Simulation summary

| Compound | Symmetry | System | Method | Remark | Calculated band gap [eV] | experiment |
|---|---|---|---|---|---|---|
| monoclinic Ag$_3$AlGa$_2$O$_6$ | C2/m | -1% uniaxial strain along [001] | HSE06 | - | 2.4 | - |
| tetragonal zirconium germanate (ZrGeO$_4$) | I4$_1$/amd | - | LDA | - | 4.3 | - |
| cubic InNiBi | F$\bar{4}$3m | - | r²SCAN | - | 0.0 | - |
| tetragonal InAl$_2$BN$_4$ | P$\bar{4}$2m | +3.6% uniaxial strain along [001] | BLYP | - | 2.3 | - |
| trigonal InAl$_2$N$_3$ | P3m1 | +2.25% biaxial strain in the (10-10) plane, other dimensions held | HISS | - | 2.6 | - |
| rhombohedral VTaC$_2$ | R$\bar{3}$m | - | LDA | - | 0.0 | - |
| monoclinic MgPbZnSnTe$_4$ | P2/m | - | SG4 | - | 0.0 | - |
| monoclinic GaB$_3$P$_3$Sb | Cm | - | PBEsol | doubtful: the gap is so narrow that the bands may be crossed or inverted | 0.0 | - |
| TiPtAuLi | I-4m2 | on the lattice of TiPtAuCu | HSE06 | - | 0.0 | - |
| monoclinic Sc$_3$AlGeO$_8$ | Cm | - | PBEsol | - | 3.4 | - |
| B19 TiPt | Pmma | +1% biaxial strain in the (001) plane | HSE06 | - | 0.0 | - |
| Ti6HfAl | P-6m2 | +1% biaxial strain in the (0001) plane | HSE06 | - | 0.0 | - |
| orthorhombic Zr$_2$V$_2$CN$_3$ | Cmmm | - | r2SCAN+rVV10 | - | 0.0 | - |
| tetragonal RbMgBi | P4/nmm | - | CAM-B3LYP | - | 3.2 | - |
| tetragonal Ba$_2$LuO$_3$Cl | P4/nmm | - | r²SCAN | - | 3.6 | - |
| MgCd4Se5 | R3m | +2.4% biaxial strain in the (0001) plane | PBEsol | - | 0.6 | - |
| tetragonal AuNi$_2$In | I$\bar{4}$m2 | - | HSE06 | - | 0.0 | - |
| rhombohedral Hf$_2$TaNb$_3$N$_6$ | R32 | - | r2SCAN-L | - | 0.0 | - |
| triclinic silicon monoselenide (SiSe) | P$\bar{1}$ | - | rVV10 | - | 0.0 | - |
| YNbO4 | P2/c | +2.4% uniaxial strain along [100], other dimensions held | HSE06 | - | 5.0 | unstrained YNbO4 (C2/c): band gap = 4.1 eV (powder, absorption edge and luminescence excitation) |
| tetragonal Nb$_2$Co$_2$GaSb | I$\bar{4}$2d | - | DD-r2SCANH | - | 1.2 | - |
| cubic Ba$_2$AuAs | Fm$\bar{3}$m | - | DD-r2SCANH | - | 1.0 | - |
| tetragonal BaScGeF | P4/nmm | +1% biaxial strain in the (110) plane | r²SCAN | - | 0.9 | - |
| monoclinic ordered CdS$_{0.75}$Se$_{0.25}$ | Cm | - | revM06 | - | 3.3 | - |